C20H10N4O2 (P-1): theory against experiment

Volume. Calculations give 9.905 Å³/atom with rVV10, 9.737 Å³/atom with r2SCAN+rVV10, 9.838 Å³/atom with r2SCAN+D3(BJ) and 9.866 Å³/atom with PET-OMat-S+D3(BJ) (machine-learned potential). Experiment gives 10.30 Å³/atom (296 K, diffraction).